Calculated properties

r2SCAN predicts that ordered Hf₀.₅Ti₀.₅O₂ (space group Pc, monoclinic) has a calculated minimum direct band gap of 2.892 eV.
Measurements on Fe (Im-3m) find a C12 of 135 GPa (single crystal, 293 K), a C44 of 116 GPa (α, 298 K) and an ordered moment of 2.22 μB (bcc, for Fe, polarised neutron diffraction). PBEsol gives bcc Fe (space group Im-3m) (started as bcc) an elastic stiffness coefficient c12 of 177.5 GPa, an elastic stiffness coefficient c44 of 131.6 GPa and a maximum spin magnetic moment on a single atom of 2.135 μB.
GW (G0W0@PBE) gives BaAlGeH (space group P3m1, trigonal) (uniaxial strain ∥ [0001]: -0.75%) a calculated E_gap of 0.98 eV.
PBE predicts that Sr₂ZnN₂ (space group I4/mmm, tetragonal) (under biaxial strain of +2% in the (001) plane) has an energy relative to the unstrained structure of 6.207 meV atom⁻¹ and an average in-plane normal stress (+ tensile, − compressive) of 2.444 GPa.
Experiment gives PbS (Fm-3m) a volume of 26.15 Å³/atom (diffraction). PBE gives rock-salt PbS a cell volume per atom of 27.1 Å^3/atom.
r2SCAN predicts that Fe₃Co₂Ni (space group P4/mmm, tetragonal) (under biaxial strain of -3.6% in the (001) plane) has a magnetic moment of 2.21 μB per atom.
r2SCAN predicts that In₆P₅As (space group C222, orthorhombic) (under biaxial strain of -1.6% in the (001) plane) has a cell volume per atom of 25.8 Å^3/atom.
PBEsol gives BeTiCTe (space group I2₁2₁2₁, orthorhombic) (remark: doubtful: it relaxed to a cell whose proportions differ from the given one's by over 8%) an average DOS within approximately ±0.2 eV of the Fermi level of 0.484 states/eV per atom.